Au2InSb (P21/m), on the lattice of Ni2InSb | DFT-PBEsol (remark: doubtful) | DOS near E_F (about ±0.2 eV) 0.359 states/eV per atom
GaTe, sheet | RPBE | E_vac − E_CBM 3.63 eV
monoclinic Cr3Zr4N7 (C2/m, No. 12) | DFT-PBEsol | DOS near E_F (about ±0.4 eV) 0.356 states/eV per atom | spin polarization near E_F 1.47 % | largest atomic spin magnetic moment 2.587 μB
rhombohedral Nb3BaO6 (R3m, No. 160), +1% [0001] uniaxial strain | DFT-PBEsol | strain averaged over the two transverse directions -0.121 %
Hf5C4N (R-3m) | DFT (r2SCAN) | volume per atom 12.3 Å³/atom
trigonal Zn2SSe (P3m1, No. 156) | PET-MAD-S 1.6 (machine-learned potential) | volume per atom 21.2 Å³/atom
BiAsSe2Te (R3m) | GW (G0W0 from PBEsol) | calculated smallest direct gap 0.646 eV
orthorhombic LiNa5S6 (Amm2, No. 38), 2 GPa | DFT-PBE | longest center-to-vertex distance in the Na coordination polyhedron 2.888 Å | ΔV/V_0 -6.232 %
cubic ZrLu3N4 (Pm-3m, No. 221) | DFT-PBEsol | volume per atom 12.6 Å³/atom
trigonal Au2ClBr (P3m1, No. 156) | DFT (r2SCAN) | enthalpy of formation 0.02 eV per atom
tetragonal HfSr2SiO6 (P4/mmm, No. 123), 5 GPa | BLYP | calculated energy gap 3.59 eV
monoclinic SnSiO3 (Cm, No. 8) | SevenNet-l3i5+D3(BJ) (machine-learned potential) | minimum optical phonon frequency ω_min at the Γ point (imaginary modes negative) 51.99 cm⁻¹
hexagonal InScN2 (P-6m2, No. 187) | DFT-PBEsol | minimum optical phonon frequency ω_min at the Γ point (imaginary modes negative) 165.0 cm⁻¹
monoclinic Te2As2S (C2/m, No. 12) | GLLB-SC | calculated smallest direct gap 0.425 eV
tetragonal Li2ClF (P4/mmm, No. 123) | r2SCANh | calculated smallest direct gap 8.114 eV
PbSiC2 (P3m1) | GW (G0W0 from PBE) | calculated smallest direct gap 1.115 eV
tetragonal AlIn2P2Sb (I-4m2, No. 119) | PET-MAD-S 1.6 (machine-learned potential) (remark: without LO-TO splitting) | maximum zone-center phonon frequency (no LO-TO splitting) 383 cm⁻¹
cubic PtSi (Pm-3m, No. 221), in the CoSi lattice | DFT (r2SCAN) | DOS near E_F (about ±0.2 eV) 0.199 states/eV per atom | mean Fermi speed 12.25 10⁵ m/s
monoclinic Mo4SeS7 (Cm, No. 8) | DFT (r2SCAN) (remark: doubtful) | conduction-band effective mass 0.57 mₑ
hexagonal CuLiS (P6_3/mmc, No. 194), +3% biaxial strain parallel to (0001), zero out-of-plane strain | LDA (VWN) | conduction-band effective mass 0.11 mₑ
rutile PbO2, -3% [001] uniaxial strain | DFT-PBE | volume per atom 14.8 Å³/atom; vs expt.: unstrained PbO2 (P42/mnm): volume 13.87 Å³/atom (diffraction)
KAgVF6 (F-43m) | DFT-PBE | calculated energy gap 0.00 eV
rhombohedral In7Ag4Sb (R3m, No. 160) | DFT-PBE | enthalpy of formation -0.02 eV per atom
trigonal GeBiSb3Te7 (P3m1, No. 156), biaxially strained by -3% in the (11-20) plane | rev-vdW-DF2 | volume per atom 30.7 Å³/atom